Within DFT (PBE), mercury on the indium site in zinc-blende indium phosphide (1 out of 16) (remark: doubtful) is found to have a substitution energy of 1.43 eV.
Within DFT (PBE), Zr$_{2}$TiN$_{3}$ (space group P$\bar{3}$m1) is found to have a density of states within about 0.2 eV of the Fermi level of 0.335 states/eV per atom.
A neutral H interstitial in Re2C (space group P63/mmc) (24-atom cell, C-rich) was studied in PET-OMAD-S (machine-learned potential), where its defect formation energy equals 0.72 eV.
The (001) surface of Hf2TaC3 (space group I4/mmm) (20.6 Å film) was studied in DFT (PBE), where its work function equals 3.41 eV.
Within rSCAN, c-silicon is found to have a volume of 20.1 Å³ per atom. Experimentally, Si (Fd-3m) has a volume of 20.02 Å³/atom (298 K, diffraction).
Phosphorus on the carbon site (next to 1 In and 3 V) in InVC$_{2}$ (space group R3m) (P doping level: 25%) was studied in BLYP (remark: doubtful: the moment doesn't fit the electron count, so bands are partly filled on this k-mesh), where its theoretical widest gap near the Fermi level equals 0.469 eV and its theoretical gap between filled and empty levels equals 0.000 eV.
The (100) surface of V$_{2}$RuCoSi$_{2}$ (space group Pmn2$_{1}$) (d$_{slab}$ = 7.4 Å) was studied in MACE-MPA-0 (machine-learned potential), where its surface energy equals 2.45 J/m².
Na$_{2}$MgSe$_{2}$ (space group P$\bar{4}$m2) was studied in DFT (PBEsol), where its static permittivity equals 7.1.
Within MACE-MPA-0+D3(BJ) (machine-learned potential), the (11-20) surface of Al2CO (space group P-6m2) (6.9 Å film) is found to have a surface energy of 1.64 J/m².
Within r2SCAN meta-GGA, neutral interstitial yttrium in half-Heusler YNiBi (vs. pure elements, 24 atoms/cell) (remark: doubtful: it includes the strain energy of another functional's geometry) is found to have a defect formation energy of 3.84 eV.
A neutral palladium-site vacancy (next to 6 In and 3 Lu) in LuPdIn (space group P31m) (vs. pure elements, 27 atoms/cell) was studied in PET-OMAD-S (machine-learned potential), where its defect formation energy equals 1.29 eV.
The (0001) surface of CrSi2-type tantalum digermanide (d$_{slab}$ = 9.0 Å) was studied in DFT (PBEsol), where its work function equals 4.40 eV.
Within DFT-LDA, Ti$_{2}$FeCo$_{2}$Ga (space group Cmcm) is found to have a density of states within about 0.4 eV of the Fermi level of 1.225 states/eV per atom, a spin polarisation near the Fermi level of -18.05 % and a largest spin moment on one atom of 1.496 μB.
The (110) surface of PdNiSi$_{2}$ (space group Pmm2) (d$_{slab}$ = 9.1 Å) was studied in r2SCAN meta-GGA, where its surface energy equals 0.84 J/m².
A neutral Sb-on-Sn antisite in SnBiSbTe4 (space group R3m) (28-atom cell, from the pure elements) was studied in PET-OMat-S (machine-learned potential) (remark: doubtful: it includes the strain energy of another functional's geometry), where its defect formation energy equals 0.68 eV.
Within DFT (PBEsol), the (0001) surface of hcp cobalt (space group P6$_{3}$/mmc) (d$_{slab}$ = 7.9 Å) is found to have a surface energy of 2.51 J/m². Experiment gives Co (β (HCP), P63/mmc) a mean surface energy of 2.1 J/m².
Within HSE06@PBE, a neutral aluminum-on-indium antisite defect (site 3 of 3) in In$_{3}$Ga$_{2}$AlP$_{6}$ (space group P3m1) (calculated in a cell of 36 atoms) is found to have a theoretical gap between filled and empty levels of 1.582 eV.
Within DFT (PBEsol), Si substituting for P in B2NP (space group R3m) (1 in 7) (remark: doubtful) is found to have a theoretical widest gap near the Fermi level of 0.310 eV.
B1 indium nitride was studied in DFT (PBE), where its volume equals 13.0 Å³ per atom. In experiments on InN (P63mc), the volume is 15.39 Å³/atom (diffraction).
The (100) surface of argutite (germanium dioxide) (d$_{slab}$ = 6.6 Å) was studied in DFT (PBE), where its surface energy equals 0.80 J/m².
Within DFT (PBE), the (0001) surface of InCu$_{3}$O$_{2}$ (space group R$\bar{3}$m) (d$_{slab}$ = 6.5 Å) is found to have a surface energy of 0.07 J/m².
Within PET-OMAD-S (machine-learned potential), a neutral boron interstitial in Zr$_{2}$InC MAX phase (vs. pure elements, 32 atoms/cell) is found to have a defect formation energy of 1.42 eV.
Within DFT-LDA, the (001) surface of iridium oxide (space group P4$_{2}$/mnm) (d$_{slab}$ = 6.4 Å) is found to have a surface energy of 3.18 J/m².
Within PBE0@PBE, an isolated sheet of Hf$_{2}$ZrSe$_{6}$ (space group P$\bar{3}$1m) (1 ML) is found to have a theoretical band gap of 1.94 eV.